DFT results

Y₃Pt₄ (space group #148), (41-50) facet by r2SCAN meta-GGA => γ_surf 1.32 J m⁻²
Si₅O(AsO₄)₆ (space group #148), V_O⁰ by DFT-LDA => total magnetic moment difference (cell with one vacancy minus perfect cell) 0.00 μ_B
Li₄Ca₃Si₂N₆ (space group #2) by r2SCAN meta-GGA => G-modulus 83 GPa, tensile modulus 195 GPa
LiBeAl₃Si₃₃C₃₆ (space group #8) by r2SCAN meta-GGA => compression modulus 219 GPa
Ba₈AgBi₈Cl₃₉ (space group #3) by HSEsol => magnetization M 0.00 μB/atom
NiAl₂HfO₆ (space group #146) by r2SCAN+U => theoretical minimum direct energy gap 4.25 eV
InGaP₂ (space group #26) by a search for surface states (r2SCAN) (remark: may differ on a face or cut of like energy) => theoretical combined extension of occupied and unoccupied surface states into the gap 0.11 eV, theoretical energy by which filled surface states extend into the bandgap 0.03 eV, theoretical extension of empty surface states into the gap from the conduction band edge 0.08 eV
(SF6)(F2) (space group C2/m), (110) surface by r2SCAN+rVV10 => γ_surf 0.07 J m⁻²
Ti₃Al₂Si₄ (space group #44) by r2SCAN meta-GGA => ρ_calc 3.89 g/cc, energy relative to competing phases 24 meV per atom, E_coh per atom 4.97 eV atom⁻¹, electronic DOS g(EF) 0.48 per eV per atom
Ni₂CuZn₂Ga (space group #123) by r2SCAN meta-GGA => G-modulus 50 GPa, tensile modulus 136 GPa
baddeleyite-type HfO₂ by r2SCAN+rVV10 => ρ_calc 10.21 g/cc, energy relative to competing phases -401 meV per atom, E_coh per atom 7.99 eV atom⁻¹; vs experimental value: density = 10050 kg/m³ (monoclinic), cohesive energy = 7.81 eV per atom (monoclinic, atomization enthalpy at 298 K, thermochemical cycle)
Sc3Hf2Hg2B8 (space group P-3m1) by r2SCAN meta-GGA => ρ_calc 8.82 g/cc, energy relative to competing phases 32 meV per atom, E_coh per atom 5.86 eV atom⁻¹, electronic DOS g(EF) 0.35 per eV per atom
V₈O₇ (space group #225) by r2SCAN meta-GGA => formation energy -2.07 eV atom⁻¹
Na₂Ti₃O₇ (space group #11) by r2SCAN meta-GGA => G-modulus 46 GPa, tensile modulus 121 GPa
LiCrF₆ (space group #2) by r2SCAN+U+rVV10 => mean atomic volume 13.0 Å³/atom
PbO2 (space group I41/amd) by r2SCAN meta-GGA => mean atomic volume 16.0 Å³/atom; vs experimental value: PbO2 (P42/mnm): volume = 13.88 Å³/atom (diffraction)
ZnUO4 (space group Pbcn) by DD-r2SCANH with spin-orbit coupling => theoretical band gap 3.30 eV
KMg₂BiTe (space group #62) by r2SCAN+rVV10 => formation energy -0.79 eV atom⁻¹
Mn₂Cr(BO₃)₃ (space group #15) by HSE06 hybrid DFT => theoretical minimum direct energy gap 3.00 eV, ρ_calc 4.22 g/cc, energy relative to competing phases 5 meV per atom
Pb₃O₂(OH)₂·H₂O (space group #137) by vdW-DF-cx => mean atomic volume 16.4 Å³/atom
Zn₂Pt₂W₃MoS₁₆ (space group #35) by G0W0 with spin-orbit coupling => theoretical band gap 2.13 eV
Rb₂TeBrClF₄ (space group #2) by r2SCAN meta-GGA => magnetization M 0.00 μB/atom
CaLaN₃ (space group #109), (100) facet by r2SCAN meta-GGA => γ_surf 0.59 J m⁻²
LiPt₂Zn (space group #225), (111) facet by r2SCAN meta-GGA => workfunction 3.67 eV
Mn₁₁ScGe₁₁O₃₃(BO₃) (space group #1) by r2SCANh => formation energy -2.05 eV atom⁻¹
MgZn₄S₅ (space group #31) by HSE06 hybrid DFT => theoretical band gap 3.35 eV
CsY₂InSe₄ (space group #6) by r2SCAN meta-GGA => hydrogenic donor ionization energy ED 94.2 meV, orbit radius of a donor electron in the hydrogenic model 6.2 Å, static relative permittivity εr screening a point charge 12.7
Ba₂PtH₄ (space group #59) by r2SCAN+rVV10 => ρ_calc 6.07 g/cc, E_coh per atom 3.50 eV atom⁻¹
PbCd₇Cl₁₂F₆ (space group #149) by HSE06+D3 => formation energy -1.54 eV atom⁻¹
Ag₄Mg₁₃In₂GeTe₂₀ (space group #82) by r2SCAN+rVV10 => mean atomic volume 33.1 Å³/atom
FeCo2Si3 (space group P212121) by r2SCAN meta-GGA => ρ_calc 6.69 g/cc, energy relative to competing phases 4 meV per atom, E_coh per atom 5.11 eV atom⁻¹, electronic DOS g(EF) 0.18 per eV per atom
Cs₃Tb₂Te₂BrCl₄ (space group #59) by r2SCAN+rVV10 => ρ_calc 4.55 g/cc, energy relative to competing phases 34 meV per atom